Crystal, Symmetry, Case, observed, Theory, Remark, Result
rhombohedral CoFe, R-3m, "(11-20) surface plane, t_film = 7.6 Å", -, GGA-PBE, -, net spin moment 2.17 μB/atom
tetragonal tin(II) oxide, -, "2D sheet, 1 layer thick", bulk SnO (P4/nmm): smallest direct gap = 2.27 eV, LDA, -, calculated minimum direct band gap 3.042 eV
CdCl2, R-3m, "sheet, 4 layers", "bulk CdCl2 (R-3m): band gap = 6.4 eV (single crystal, near-normal-incidence reflectance)", HSE06@PBE, -, calculated energy band gap 4.87 eV
Tl2CdSnTe4, I-42m, "(100) surface, 13.0 Å film", -, GGA-PBE, -, E_surf 0.11 J/m²
Sn2GeSiO8, I-4, -, -, GGA-PBE, -, calculated energy band gap 0.94 eV
aluminium arsenide, -, "(110) surface plane, t_film = 10.1 Å", AlAs (F-43m): ionisation energy = 6 eV, GGA-PBE, -, VBM depth below vacuum 5.32 eV
LaMnRuSi2, I-4m2, -, -, WC, -, density of states within about 0.2 eV of the Fermi energy 0.421 states/eV per atom; spin polarization near the Fermi level 11.09 %; largest local magnetic moment (spin contribution) 2.532 Bohr magnetons
trigonal B6N3AsP2, P31m, -, -, GGA-PBEsol, -, volume 9.0 Å^3/atom
trigonal NiTeSe, P3m1, "neutral Te vacancy (VTe), periodic cell with 27 atoms", -, r2SCAN+D3(BJ), -, average outward displacement of the defect's nearest neighbors 0.097 Å; maximum atomic displacement in the host lattice 0.106 Å
monoclinic HgZn4S3Se2, Cm, -, -, GGA-PBEsol, -, calculated E_gap (HOMO-LUMO) 0.176 eV
TaNbN2, P-3m1, -, -, GGA-PBEsol, -, density of states within about 0.4 eV of the Fermi energy 0.188 states/eV per atom
tetragonal GeSi11, P-4m2, "neutral Ge vacancy (VGe), 48-atom cell, Si-rich growth conditions", -, GGA-PBE, -, ΔEf 3.54 eV
monoclinic Li3GaAl2O6, C2/m, -, -, GGA-PBEsol, -, volume 8.3 Å^3/atom
rhombohedral TlYS2, R-3m, "(11-20) surface plane, t_film = 7.9 Å", -, GGA-PBEsol, -, VBM depth below vacuum 4.70 eV
orthorhombic cobalt ditelluride, Pnnm, "(010) surface plane, t_film = 9.3 Å", -, GGA-PBEsol, -, E_vac − EF 4.78 eV
Ga3AlO6, Cm, -, "Al0.5Ga1.5O3 (alloy, monoclinic beta, C2/m): band gap = 5.15 eV (film, XPS energy loss onset)", GGA-PBEsol, -, calculated energy band gap 2.77 eV
corundum-type In2O3, R-3c, "(0001) surface, 4.8 Å film", In2O3 (Ia-3): ionisation energy = 8.15 eV, GGA-PBEsol, -, VBM depth below vacuum 5.65 eV
wurtzite magnesium monosulfide, -, "(10-10) surface plane, t_film = 10.5 Å", -, LDA, -, VBM depth below vacuum 6.58 eV
orthorhombic ZrTi3S8, Cmmm, -, -, GFN1-xTB (tight binding), doubtful: it relaxed to a cell whose proportions differ from the given one's by over 8%, volume 19.2 Å^3/atom
güggenite (MgCu2O3), -, -, -, revPBE+D3(BJ), -, net spin moment 0.06 μB/atom
monoclinic W2MoSiGe5, C2, -, -, PET-MAD-S 1.6 (machine-learned potential), -, incompressibility 173 GPa
bct C, I4/mmm, "neutral C interstitial, 32-atom cell", -, HSE, -, calculated E_gap (HOMO-LUMO) 1.498 eV
HgSe, P3221, -, "HgSe (F-43m): formation enthalpy = -10.4 kcal/mol, or -0.225 eV/atom (298 K)", SCAN, doubtful: it includes the strain energy of another functional's geometry, formation energy -0.19 eV atom⁻¹
orthorhombic titanium(IV) oxide, Pnma, "neutral O vacancy (VO) (3-fold site), periodic cell with 24 atoms", undoped TiO2 (phase not stated): band gap = 3.2 eV (bulk), B3LYP, -, calculated largest Eg near the Fermi energy 3.030 eV; calculated E_gap (HOMO-LUMO) 1.575 eV